[HSE06] LiAg3O2 [Ibam]: mean atomic volume = 14 A^3/atom [measured: volume 14.10 Å³/atom (diffraction)]
[PBEsol] Ba4MgAg3 [Pmm2]: ρ_calc = 5.17 g cm⁻³, formation energy with respect to competing phases = 24 meV/atom, DOS at the Fermi level = 0.79 per eV per atom
[r2SCAN] Sc2Hf3N4 [C2/m]: elastic shear modulus = 136 GPa, E = 336 GPa
[r2SCAN] Pd4CuGaP [P4/mmm]: K0 = 174 GPa